DFT results

ordered InSe₀.₅S₀.₅ [P6₃mc], two-dimensional (2D) nanosheet, 2-layer-thick film by PBE+D3(BJ) → mean distance to the closest neighbouring atom 2.593 angstrom, thickness d from the bottommost to the topmost atom 13.53 angstrom, average layer spacing d_avg 8.252 angstrom
Ge2SSe [Pmc21] by optB86b-vdW → theoretical Eg 1.12 eV; vs lab value: Ge2SSe (alloy, Pnma): band gap = 1.28 eV (optical absorption)
AlGa₃N₂As₂ [Cmm2] by revPBE+D3(BJ) → theoretical Eg 0.00 eV
SnGe2N4 [P21/m] by PBEsol (remark: doubtful) → one-third of the trace of the high-frequency dielectric tensor 5.732, n∞ (orientational average) 2.394